TM gives cubic perovskite BaZrO₃ ((110) plane strained biaxially by -3%, remaining dimensions unchanged) a calculated band gap of 3.27 eV. In experiments on unstrained BaZrO3 (Pm-3m), the band gap is 4.97 eV (powder, 295 K, diffuse reflectance).
HSE06 predicts that V₄N (Pm3̄m, #221) (lattice fixed to that of Mn₄N) has a density of states within about 0.2 eV of the Fermi level of 0.619 states/eV per atom.
r2SCAN predicts that YAg₂Ga₂ (I4/mmm, #139) (at a pressure of 7.5 GPa) has a lattice constant a of 4.156 Å, a lattice constant c of 10.55 Å, a density of 8.094 g/cm³, a mean distance to the nearest neighbour of 2.583 Å, a shortest distance from Ag to its first shell of neighbours of 2.547 Å and a longest distance from Ag to its first shell of neighbours of 2.547 Å.
LDA predicts that YMnC₂ (Cmcm, #63) (↑↓↑↓ spin order) (remark: doubtful: it includes the strain energy of another functional's geometry) has an energy relative to the parallel start of -9.890 meV per Mn atom.
HSE06 predicts that LiMgPtAs (F-43m) has a calculated band gap of 0.00 eV.
PBEsol gives Ag₃Ru₄ (R3̄m, #166) ((0001) plane strained biaxially by +2%, remaining dimensions unchanged) a calculated band gap of 0.00 eV.
EAM (force field) predicts that CoNi2Pd2 (I4/mmm) has a shear modulus (Hill average) of 52.49 GPa, a Young's modulus (Hill average) of 142.1 GPa, an elastic constant C11 of 251.8 GPa, an elastic constant C12 of 98.41 GPa, an elastic constant C13 of 144.6 GPa and an elastic constant C33 of 182.3 GPa.
optB86b-vdW predicts that Pb₂VO₄ (I4/mmm, #139) (lattice fixed to that of Ba₂VO₄) has a density of states within about 0.2 eV of the Fermi level of 0.451 states/eV per atom, a spin polarisation near the Fermi level of 86.60 % and a largest spin moment on one atom of 0.837 μB.